DFT results

chalcopyrite zinc germanium phosphide, -1.5% (001) biaxial strain / PBEsol / cell volume per atom 19.4 Å³ per atom [expt.: unstrained ZnGeP2 (I-42d): volume 20.05 Å³/atom (diffraction)]
calcium disilicide (P4332) / r²SCAN / cell volume per atom 21.4 Å³ per atom [expt.: CaSi2 (P-3m1): volume 22.25 Å³/atom (diffraction)]
ZrTiZn4 (Pmmm) / r²SCAN / cell volume per atom 16.0 Å³ per atom
tetragonal yttrium disilicide, +3% (110) biaxial strain / PBEsol / cell volume per atom 19.5 Å³ per atom [expt.: unstrained YSi2 (P6/mmm): volume 17.71 Å³/atom (diffraction)]
Al5P2AsSb2 (I-4m2) / r²SCAN / cell volume per atom 24.3 Å³ per atom
TaIrRhZn (I-4m2), +1.5% uniaxial strain along [001] / PET-OMat-S (machine-learned potential) / cell volume per atom 15.0 Å³ per atom
N6Nb3Ta2Ti (P3m1) / r²SCAN+D3(BJ) / cell volume per atom 10.5 Å³ per atom
AlGaLiZn2 (I-4m2) / HISS / cell volume per atom 17.7 Å³ per atom
GePt2SiTi2 (R3m), uniaxial [0001] strain of -2.25% / r²SCAN / cell volume per atom 17.0 Å³ per atom
C3MoNbW (Amm2) / HISS / cell volume per atom 10.5 Å³ per atom
Co3Ga (Fm-3m) / r²SCAN (remark: doubtful) / cell volume per atom 11.4 Å³ per atom
Pt2SrY (Amm2) / PBEsol / cell volume per atom 23.3 Å³ per atom
CsKNa2Te2 (P4mm) / MS0 / cell volume per atom 38.3 Å³ per atom
bcc indium / HSE12s / cell volume per atom 27.0 Å³ per atom [expt.: In (I4/mmm): volume 25.49 Å³/atom (diffraction)]
Cu2CoSiSe4 (Fmm2) / SevenNet-0 (machine-learned potential) / cell volume per atom 21.1 Å³ per atom
lutetium pyrosilicate (Fd-3m) / PET-MAD-S 1.6 (machine-learned potential) / cell volume per atom 9.7 Å³ per atom [expt.: Lu2Si2O7 (C2/m): volume 12.51 Å³/atom (293 K, diffraction)]
NbPt3 (Pm-3m) / MACE-MPA-0 (machine-learned potential) / cell volume per atom 16.0 Å³ per atom [expt.: NbPt3 (P21/m): volume 15.35 Å³/atom (diffraction)]
BGa2LaRu2 (P4/mmm) / r²SCAN / cell volume per atom 16.5 Å³ per atom
AlNbTiW (P4mm), at 5 gigapascals / HISS+SOC / cell volume per atom 15.9 Å³ per atom
SrZn3Al4 (P4/mmm) / r²SCAN+SOC / cell volume per atom 19.2 Å³ per atom
Ta2NbWSe6 (R3) / PBEsol / cell volume per atom 19.7 Å³ per atom
CrB-type scandium monosilicide, at 7.5 gigapascals / PET-OMat-S (machine-learned potential) / cell volume per atom 17.0 Å³ per atom
BaCaN4 (C2) / SevenNet-l3i5 (machine-learned potential) / cell volume per atom 16.3 Å³ per atom
barium metaniobate (C2/m), uniaxial [001] strain of -2.4% / SevenNet-l3i5 (machine-learned potential) / cell volume per atom 16.1 Å³ per atom [expt.: unstrained BaNb2O6 (P21/c): volume 13.86 Å³/atom (diffraction)]